Simulation summary

compound	space group	system	functional	remark	result	lab value
gallium phosphide	-	-	PBEsol	-	lattice parameter along the a axis 5.435 Å; theoretical density 4.165 g/cm3; average nearest-neighbour interatomic distance 2.354 Å; d_min(P–first shell) 2.354 Å; maximum first-shell bond length around phosphorus 2.354 Å	a = 5.451 Å (zincblende, 298 K), density 4.133 g/cm³ (single crystal)
rhodium	-	at 20 GPa	PET-OMAD-S (machine-learned potential)	-	cell volume per atom 12.7 Å3/atom	Rh (Fm-3m) at ambient pressure: volume 13.75 Å³/atom (diffraction)
L12 scandium trialuminide	Pm-3m	at 20 GPa	LAK	-	cell volume per atom 14.8 Å3/atom	-
hexagonal C1 N2 Nb2 V1	P-6m2	on the lattice of TaNb2CN2	PBEsol	-	basal-plane ρ_e-ph at 300 K 15.72 μΩ-cm; phonon-limited electrical resistivity ρ_c at 300 K 111.4 μΩ-cm; electron-phonon mass enhancement parameter λ 0.257; electronic MFP λ_e (T = 300 K) 7.144 nm	-
trigonal Ga1 H1 Sn1 Sr1	P3m1	-0.8% biaxial strain in the (0001) plane	PBE	-	E_strain 1.159 meV/atom; direction-averaged in-plane stress σ_ip (positive for tension) -0.979 GPa	-
hexagonal boron nitride	P-6m2	+1.5% biaxial strain in the (0001) plane	LDA	-	cell volume per atom 8.8 Å3/atom	unstrained BN (F-43m): volume 5.91 Å³/atom (diffraction)
tetragonal Al1 Ga2 N3	I-4m2	on the lattice of In2AlN3	r2SCAN	-	average electron effective mass 0.13 m₀	-
rhombohedral sodium indate	R-3m	+0.5% uniaxial strain along [0001]	PBEsol	-	average Poisson strain -0.074 %	-
rhombohedral B2 P1 Sb1	R3m	-	r2SCAN+D4	-	cell volume per atom 14.7 Å3/atom	-
CaB6	Pm-3m	-	PBE	-	G_VRH 85.02 GPa; isotropic Young's modulus in the Voigt–Reuss–Hill (VRH) scheme 214.4 GPa; single-crystal elastic constant C11 429.8 GPa; single-crystal elastic constant C12 9.59 GPa; single-crystal elastic constant C44 41.49 GPa; Poisson's ratio ν_H in the Hill approximation 0.261	Young's modulus 451 GPa (298 K)
cubic Ni1 Sb1 Y1	F-43m	-	PBEsol	doubtful: the gap is so narrow that the bands may be inverted	hole conductivity effective mass (directional harmonic mean) 0.258 m₀	-
PbFCl-type lanthanum fluorosulfide	-	-	PBEsol	without LO-TO splitting	highest Γ-point phonon frequency 334 cm^-1	-
gamma-magnesium orthogermanate	-	+2.25% biaxial strain in the (001) plane	AM05	-	average electron effective mass 0.30 m₀	-
rhombohedral rhodium aluminide	R-3m	-	PET-OMAD-S (machine-learned potential)	-	cell volume per atom 13.1 Å3/atom	-
Si2CSn	Fmm2	-1% uniaxial strain along [001]	PBE	-	E_strain 0.855 meV/atom; stress along the uniaxial loading direction (positive for tension) -1.413 GPa	-
hexagonal tantalum arsenide	P-6m2	-	PBEsol	-	formation enthalpy -0.61 eV per atom	-
Al	Fm-3m	-1% biaxial strain in the (110) plane	PET-OMAD-S (machine-learned potential)	-	cell volume per atom 16.0 Å3/atom	unstrained Al (Fm-3m): volume 16.41 Å³/atom (diffraction)
orthorhombic silicon carbide	Cmmm	-	LDA	-	formation enthalpy 0.36 eV per atom	SiC (phase not stated): formation enthalpy -15 kcal/mol, or -0.325 eV/atom (298 K)
tetragonal Nb2 Ru3 Ti1	P4/mmm	-	PBEsol	-	bulk elastic modulus 249 GPa	-
fcc Ca	Fm-3m	+2% biaxial strain in the (111) plane, other dimensions held	PBE	-	electronic density of states near the Fermi level (within about 0.2 eV) 1.195 states/eV per atom; mean carrier speed at the Fermi energy 4.293 10⁵ m/s; orientationally averaged unscreened plasma frequency 4.620 eV; Drude plasma energy ħω_p along the c axis 4.261 eV; direction-averaged ρλ 11.83 10⁻¹⁶ Ω m²; (ρλ)_ab 11.17 10⁻¹⁶ Ω m²	-
AlB2-type yttrium diboride	-	-	r2SCAN	-	lowest q = 0 optical phonon frequency ν_opt (minus sign if imaginary) 351.6 cm^-1; basal-plane ρ_e-ph at 300 K 14.16 μΩ-cm; phonon-limited electrical resistivity ρ_c at 300 K 15.65 μΩ-cm; electron-phonon mass enhancement parameter λ 0.413; electronic MFP λ_e (T = 300 K) 9.730 nm	resistivity 39 μΩ cm (AlB2 type, single crystal, in the basal plane), resistivity 39 μΩ cm (300 K)
hexagonal graphite (carbon)	-	+1.5% biaxial strain in the (0001) plane	LDA	-	E_strain 15.18 meV/atom; direction-averaged in-plane stress σ_ip (positive for tension) 18.05 GPa	-
Sr2SeO	P4/mmm	-	WC	doubtful: the cell and its end members may not have kept one structure	mixing energy relative to SrO and SrSe in the Fm-3m structure 358.6 meV/atom	-
tetragonal rhodium dioxide	P42/mnm	-	PBEsol+SOC	-	electronic density of states near the Fermi level (within about 0.2 eV) 0.597 states/eV per atom	-
cubic lithium iodide	Fm-3m	+1.5% biaxial strain in the (001) plane, other dimensions held	LDA	doubtful	average electron effective mass 0.58 m₀	-
cubic Mg2 S4 Si1	Fd-3m	-	PET-OMAD-S+D3(BJ) (machine-learned potential)	-	cell volume per atom 18.0 Å3/atom	-
CsCl-type CsBr	Pm-3m	at 2 GPa	r2SCAN+D3(BJ)	-	cell volume per atom 35.9 Å3/atom	-
KScO2	R-3m	-	vdW-DF-C09	-	cell volume per atom 13.4 Å3/atom	-
B3 beryllium telluride	-	-	r2SCAN	-	hole conductivity effective mass (directional harmonic mean) 0.284 m₀	-
Rh2CuAl	P4/mmm	-	LDA	-	cell volume per atom 12.5 Å3/atom	-
hexagonal Au1 Ge1 Lu1	P63mc	at 8 GPa	PBEsol	doubtful	electronic density of states near the Fermi level (within about 0.2 eV) 0.146 states/eV per atom	-
CaCd	R-3m	-	PBEsol	doubtful	cell volume per atom 26.8 Å3/atom	-